Calculated properties

We ran r2SCAN on Cu2SiS3 [Imm2, orthorhombic] and found that its mean atomic volume is 17.4 Å³ per atom.

When Mg5Ga3 [I4/mcm] is calculated with r2SCAN, the mean atomic volume is 20.1 Å³ per atom.

We ran r²SCAN+rVV10 on TeCl [C2/m, monoclinic] and found that its mean atomic volume is 29.4 Å³ per atom.

We ran HSE06 on NaLiSnTeO6 [R3, rhombohedral] and found that its mean atomic volume is 11.0 Å³ per atom.

When Tl2SeCl6 [Fm-3m, cubic] is calculated with r²SCAN+rVV10, the mean atomic volume is 26.0 Å³ per atom.

We ran r²SCAN+rVV10 on Sn3O4 [P21/c] and found that its mean atomic volume is 16.1 Å³ per atom.

We ran r²SCAN+rVV10 on orthorhombic SiS2 [Ibam] and found that its mean atomic volume is 24.3 Å³ per atom. Experiment gives SiS2 (Ibam) a volume of 24.65 Å³/atom (diffraction).

We ran r²SCAN+rVV10 on Ni2AsPo2 [P6_3/mmc, hexagonal] and found that its mean atomic volume is 21.3 Å³ per atom.

We ran r²SCAN+rVV10 on LiHgAs2O6 [R-3] and found that its mean atomic volume is 12.5 Å³ per atom.

We ran r²SCAN+rVV10 on CsCuHfSe3 [Cmcm, orthorhombic] and found that its mean atomic volume is 26.0 Å³ per atom.

We ran PBE on Li4LaBi3 [P4/mmm, tetragonal] and found that its mean atomic volume is 25.3 Å³ per atom.

When chalcopyrite cadmium tin phosphide is calculated with HSE06, the mean atomic volume is 25.5 Å³ per atom.